DFT results

Formula  Space group  Case  Functional  Remark  Result  expt.
GaInS3  No. 169  -4.5% uniaxial strain along [0001], other dimensions held  HSE12s  -  calculated Eg (direct) 3.421 eV  unstrained GaInS3 (P61): band gap 2.73 eV (imaging spectroscopic ellipsometry)
Zn3Mg3Se4Te2  No. 156  -  r2SCANh  -  calculated Eg (direct) 1.826 eV  -
Rb2GeBr2I2  I4/mmm  +2% biaxial strain in the (001) plane, other dimensions held  PBEsol  -  calculated Eg (direct) 1.173 eV  -
Ag7Zr6F31  R-3  -0.5% uniaxial strain along [11-20]  GW (G0W0@r2SCAN)  -  calculated Eg (direct) 5.839 eV  -
C2H6Br5SeTa  No. 36  on the lattice of C2H6Cl5SeTa  ωB97X  -  calculated Eg (direct) 7.521 eV  -
ordered TiCl1.5Br1.5  No. 38  +3% biaxial strain in the (010) plane, other dimensions held  LDA  doubtful: the gap is so narrow that the bands may be crossed or inverted  calculated Eg (direct) 0.121 eV  -
ordered Ti0.5Zr0.5S1.75Se0.25  No. 156  -  HSE03  -  calculated Eg (direct) 0.609 eV; median ħω of optical transitions 3.474 eV  -
YGaN2  P3m1  -  AM05  -  calculated Eg (direct) 1.609 eV  -
rhombohedral diindium trioxide  -  +6.75% shear strain between [1-100] and [11-20]  HSE06  -  calculated Eg (direct) 2.665 eV; energy difference ΔE with respect to the unstrained lattice 13.26 meV/atom; shearing stress 4.911 GPa  unstrained In2O3 (cubic, Ia-3): band gap 2.8 eV
GaZnF5  No. 71  +3% uniaxial strain along [100]  r2SCAN  -  calculated Eg (direct) 5.056 eV  -
TaPb2BiO6  No. 87  -  HSE06  -  calculated Eg (direct) 2.851 eV  -
InAuS2  No. 84  -  LDA  -  calculated Eg (direct) 2.929 eV  -
Ca2LaNbO6  C2/m  -  GW (G0W0@r2SCAN)  -  calculated Eg (direct) 4.901 eV  -
BaSb  No. 189  -  PBEsol  doubtful: the gap is so narrow that the bands may be crossed or inverted  calculated Eg (direct) 0.527 eV  -
Bi2Ca2SrBaO  No. 107  -  r2SCAN  -  calculated Eg (direct) 0.964 eV  -
AgCd2GaSe4  Cm  -  HSE06  -  calculated Eg (direct) 0.667 eV  AgCd2GaSe4 (Pmn21): band gap 1.7 eV (293 K, optical absorption edge)
InAlPAs  P3m1  -  LDA  -  calculated Eg (direct) 0.776 eV  -
indium sesquitelluride  No. 36  +0.5% biaxial strain in the (001) plane  BEEF-vdW  -  calculated Eg (direct) 0.278 eV  unstrained In2Te3 (F-43m): smallest direct gap 1.14 eV (298 K)
ordered Sr0.5Ca0.5Si2O5  No. 1  -  HSE06  -  calculated Eg (direct) 7.082 eV  -
ordered Cs0.5Na0.5Br  No. 129  +0.75% biaxial strain in the (001) plane  mTASK  -  calculated Eg (direct) 8.562 eV  -
C20H10N2  No. 2  at 3 GPa  HSE06+D3(BJ)  -  calculated Eg (direct) 1.265 eV; hole effective mass (harmonic mean over directions) 2.097 m_0  -
Ga3Al5P7As  R3m  -  M06-SX  -  calculated Eg (direct) 2.794 eV  -
Zn3Ca2S3Te2  No. 160  -  HSE06  -  calculated Eg (direct) 1.498 eV  -
Cd3Mg2Se4Te  R3m  -  HISS+SOC  -  calculated Eg (direct) 1.157 eV; hole effective mass (harmonic mean over directions) 0.318 m_0  -
ZnPb2S2Se  No. 36  -  HSE06  -  calculated Eg (direct) 2.244 eV  -
21H-carborundum  -  +1.5% biaxial strain in the (0001) plane  DD-RSH-CAM  -  calculated Eg (direct) 3.955 eV  unstrained SiC (cubic, F-43m): smallest direct gap 6.0 eV (300 K)
ordered InP0.375Sb0.625  No. 8  Cm order with 42% unlike pairs  HSE06  -  calculated Eg (direct) 0.339 eV  -
Sn2Ca4S3O5  No. 6  -0.5% biaxial strain in the (001) plane  WC  -  calculated Eg (direct) 0.706 eV  -
ordered W0.75Mo0.25O3  No. 107  +2% biaxial strain in the (110) plane  evGW0@PBEsol  -  calculated Eg (direct) 1.362 eV  -
AuAg2I3Br2  No. 2  on the lattice of K2AuI3Br2  PBEsol  doubtful: the gap is so narrow that the bands may be crossed or inverted  calculated Eg (direct) 0.151 eV  -
Sb4TeSe3Cl4  No. 156  -2.4% biaxial strain in the (0001) plane  DD-RSH-CAM  -  calculated Eg (direct) 1.894 eV  -
sodium lanthanum titanate  No. 123  +0.8% uniaxial strain along [110]  HSEsol  -  calculated Eg (direct) 3.596 eV  -